Calculated properties

Task: estimate the DFT (PBE) result for ZrWN2 (P-6, no. 174).
Answer: volume 11.9 Å³ per atom

Task: estimate the rVV10 result for TiSi2O6 (C2, no. 5).
Answer: volume 14.2 Å³ per atom

Task: estimate the MACE-MPA-0 (machine-learned potential) result for IrHf2VO8 (Cmm2, no. 35).
Answer: volume 11.8 Å³ per atom

Task: estimate the r2SCAN meta-GGA result for In3AlP2Sb2 (R3m, no. 160).
Answer: volume 28.8 Å³ per atom

Task: estimate the PBE+U result for CsNi2P6O18 (C2/m, no. 12).
Answer: volume 14.7 Å³ per atom

Q: What does SevenNet-l3i5 (machine-learned potential) give for Nb3AlC2 (P63/mmc, no. 194)?
A: The volume is 13.7 Å³ per atom.

Task: estimate the RPBE+U result for SnSiO4 (Cmmm, no. 65).
Answer: volume 10.4 Å³ per atom

Experimentally, YZn (Pm-3m) has a volume of 22.56 Å³/atom (diffraction).
Task: estimate the r2SCAN meta-GGA result for CsCl-type YZn.
Answer: volume 22.6 Å³ per atom